Simulation summary

Within r2SCAN, the (112) surface of ScTiAu4 (space group P4/mmm) is found to have a specific surface energy of 1.5 J m-2.
Within r2SCAN+rVV10, Tl4PdI6 (space group P4/mnc) is found to have a volume per atom of 36 Å³ per atom.
the lithium chromium tungsten oxide Li<sub>2</sub>CrW<sub>2</sub>O<sub>8</sub> (space group P-1) was studied in r2SCAN+U, where its calculated minimum direct energy gap equals 1.09 eV.
the zinc tantalum oxide ZnTa<sub>2</sub>O<sub>6</sub> (space group P4<sub>2</sub>/mnm) was studied in r2SCAN, where its magnetic moment per atom equals 0.0 μ_B/atom.
Within HSE06, SrCuBSe<sub>3</sub> (space group P6<sub>3</sub>/m) is found to have a calculated minimum direct energy gap of 2.86 eV, a calculated band gap with SOC of 2.76 eV, a theoretical density of 4.11 g/cm3 and a formation energy with respect to competing phases of 46 meV atom⁻¹.
Within r2SCAN, Y2ScCS2 (space group P63/mmc) is found to have an elastic shear modulus of 72 GPa and a Young's modulus E of 176 GPa.
Within r2SCAN+rVV10, Pt4Ge3Sb2Te3 (space group P-1) is found to have a theoretical density of 10.43 g/cm3, a formation energy with respect to competing phases of 20 meV atom⁻¹, a cohesive energy E<sub>c</sub> of 4.64 eV per atom and a N(E<sub>F</sub>) of 0.04 per eV per atom.
Within r2SCAN, thortveitite-type In<sub>2</sub>Si<sub>2</sub>O<sub>7</sub> (temperature: 300) is found to have a maximum directional lattice thermal conductivity at room temperature from the Boltzmann transport equation with r2SCAN of 10.83 W m-1 K-1, an isotope-pure κ<sub>ph</sub> at room temperature, averaged over directions (BTE, r2SCAN) of 9.28 W m-1 K-1, a four-phonon scattering fraction for heat-carrying modes at room temperature from the Boltzmann transport equation with r2SCAN of 11.6 %, a κ-weighted median phonon MFP (r2SCAN, BTE, 300 K) of 57.7 nm, an aa component of the lattice thermal conductivity tensor at room temperature (BTE with r2SCAN force constants) of 8.99 W m-1 K-1 and a κ<sub>lat</sub>,b (300 K, BTE, r2SCAN) of 8.00 W m-1 K-1.
Within Boltzmann equation in PET-MAD, on a structure that the potential relaxed and DFT didn't, TiGeO<sub>4</sub> (space group Cmmm) (temperature: 300) is found to have an average lattice thermal conductivity at room temperature from the Boltzmann transport equation with a machine-learned potential of 18.89 W m-1 K-1, a phonon thermal conductivity in the direction of highest conductivity at room temperature from Boltzmann transport calculations with an ML potential of 25.36 W m-1 K-1, a lowest directional lattice thermal conductivity at room temperature from the Boltzmann transport equation with a machine-learning interatomic potential of 14.53 W m-1 K-1, a κ<sub>ph</sub> anisotropy ratio (max/min, 300 K, MLFF + BTE) of 1.75, an average lattice thermal conductivity without isotope scattering at room temperature from the Boltzmann transport equation with a machine-learned interatomic potential of 19.19 W m-1 K-1 and a phonon ⟨Γ/ω⟩ at room temperature (MLIP, BTE) of 2.45 %.
B-V<sub>2</sub>O<sub>5</sub> (temperature: 900, bands: hse06, carriers: electrons, doping: 19) was studied in perturbation theory (r2SCAN), where its ε<sub>inf</sub> specified in the AMSET settings equals 8.1.
CsMnP (space group P4/nmm) was studied in r2SCAN+rVV10, where its maximum magnetic moment on an individual atom equals 3.88 μ_B, its μ<sub>0M</sub> equals 0.00 T and its energy of the lowest non-ferromagnetic order relative to the ferromagnetic state equals -465 meV per magnetic atom. Experiment gives CsMnP (P4/nmm) an ordered moment of 3.55 μB (powder, for Mn, 5 K, neutron diffraction).
Within AMSET without the carriers' screening of phonons (r2SCAN's bands fitted to HSE06's, with spin-orbit coupling), Ag<sub>2</sub>SiTe<sub>3</sub> (space group Cmc2<sub>1</sub>) (temperature: 600, bands: hse06, carriers: holes, doping: 19) is found to have a μ<sub>h</sub> (AMSET, 600 K) of 43 cm²/(V s), an AMSET hole mobility along the second-best axis at 600 K of 36 cm²/(V s), a POP share of the total hole scattering rate at 600 K (pure crystal) of 87 %, a polar optical phonon scattering rate of holes in the pure crystal at 600 K of 58.4 per ps, an AMSET-calculated mobility at 600 K for a hole concentration of 10¹⁹ cm⁻³ of 31 cm²/(V s) and an AMSET electrical conductivity at 600 K for a hole concentration of 10¹⁹ cm⁻³ of 50 S/cm.
Within r2SCAN, the sodium beryllium selenide Na<sub>2</sub>BeSe<sub>2</sub> (space group P-4m2) is found to have a heat of formation of -1.0 eV per atom.
Within r2SCAN+D4, NbWONI<sub>4</sub> (space group P1) is found to have a volume per atom of 27 Å³ per atom.
B<sub>2</sub>O<sub>3</sub> (space group I2<sub>1</sub>3) was studied in r2SCAN, where its volume per atom equals 44 Å³ per atom. As measured, B2O3 (P3121) has a volume of 9.05 Å³/atom (diffraction).
TaNbN2 (space group P-6m2) was studied in r2SCAN, where its theoretical density equals 11.58 g/cm3, its formation energy with respect to competing phases equals 14 meV atom⁻¹ and its N(E<sub>F</sub>) equals 0.04 per eV per atom.
Within strained cells' stresses (r2SCAN), YScTe2SeS (space group P1) (temperature: 600, bands: hse06, carriers: holes, doping: 19) is found to have a longitudinal modulus M passed to AMSET of 83 GPa.
The (01-1) facet of strontium molybdenum oxide SrMo<sub>4</sub>O<sub>8</sub> (space group P-1) was studied in r2SCAN, where its specific surface energy equals 1.4 J m-2.
Within r2SCAN, ordered Cd<sub>0.5</sub>Zn<sub>0.5</sub>P<sub>2</sub> (space group Cc) is found to have a magnetic moment per atom of 0.0 μ_B/atom.
Within HSEsol, Nd2Zr3O9 (space group P-1) (remark: 4f levels left out) is found to have a calculated minimum direct energy gap of 5.37 eV and a calculated band gap with SOC of 5.21 eV.
the aluminum sulfide Al<sub>2</sub>S<sub>3</sub> (space group R-3c) was studied in HSE06, where its heat of formation equals -1.2 eV per atom. As measured, Al2S3 (P61) has a formation enthalpy of -172.9 kcal/mol, or -1.5 eV/atom (298 K, combustion microbomb calorimetry).
NiGeS (space group Pbca) was studied in r2SCAN+rVV10, where its heat of formation equals -0.4 eV per atom.
Within r2SCAN, MgCoO2 (space group P3m1) is found to have a volume per atom of 11 Å³ per atom.
Within derived from AMSET without the carriers' screening of phonons (r2SCAN's bands fitted to HSE06's, with spin-orbit coupling), and from the phonons' Boltzmann equation (r2SCAN+rVV10), Ag2BeGeTe4 (space group I-4) (temperature: 300, bands: hse06, carriers: electrons, doping: 19) is found to have a peak dimensionless figure of merit for electron carriers at room temperature with the calculated phonon thermal conductivity κ<sub>ph</sub> of 0.23.